Simulation summary

At the DFT-PBE level, rhenium ditelluride (ReTe2) [Pa-3] (remark: doubtful) shows a near-Fermi-level density of states (DOS, window half-width ≈ 0.4 eV) of 1.016 states/eV per atom.

As measured, unstrained KSrVO4 (Pnma) has a volume of 15.30 Å³/atom (diffraction). At the PET-OMAD-S (machine-learned potential) level, KSrVO4 [Pnma] (-1.5% biaxial strain in the (100) plane) shows a volume of 14.8 Å³ per atom.

According to MACE-MPA-0 (machine-learned potential), CaCoNiP2 [I-4m2] has a volume of 14.1 Å³ per atom.

In experiments on AuZn (Pm-3m) at ambient pressure, the volume is 16.23 Å³/atom (diffraction). At the PET-OMat-S (machine-learned potential) level, B2 AuZn (at p = 15 GPa) shows a volume of 14.6 Å³ per atom.

At the PBE+D3(BJ) level, ordered In0.25Ga0.75Te [P3m1] (+1.5% strain along [1-100], no Poisson relaxation) shows a total energy per atom referenced to zero strain of 1.274 meV per atom and a uniaxial stress (tension positive) of 0.958 GPa.

At the DFT-PBE level, HfMo [Cmmm] shows a density of 12.36 g/cm^3, an average distance from each atom to its closest neighbor of 2.797 Å, an a-axis length of 3.361 Å, a b-axis length of 4.905 Å, a lattice parameter c of 4.472 Å and an average of the 14 shortest interatomic distances from the Hf site of 3.077 Å.

According to PET-MAD-S 1.6 (machine-learned potential), BAlAsSb [P3m1] (remark: without LO-TO splitting) has a highest phonon wavenumber at q = 0 (without LO–TO splitting) of 593 1/cm.

At the DFT-PBE level, an isolated sheet of SnSb2Te4 (in-plane strain: -1.2%, biaxial) shows a calculated smallest direct gap of 0.832 eV.

According to Stillinger-Weber (force field), ordered CdS0.5Se0.5 [P3m1] ((0001) in-plane biaxial strain of +1.5%) (remark: without LO-TO splitting) has a highest phonon wavenumber at q = 0 (without LO–TO splitting) of 356 1/cm.

As measured, SrO (Fm-3m) has an electron mass of 0.77 m_e (polaron, Hall mobility). According to DFT-r2SCAN, rocksalt strontium oxide has a me* of 0.52 m_e.

At the PBE+D3(BJ) level, an isolated sheet of molybdenum disulphide (MoS2) shows an ionisation energy of 5.92 eV.

As measured, Mg0.5Zn0.5O (alloy, P63mc) has a band gap of 4.5 eV (film). At the GW (G₀W₀@PBEsol) level, ordered Mg0.5Zn0.5O [Cmmm] shows a calculated smallest direct gap of 3.727 eV.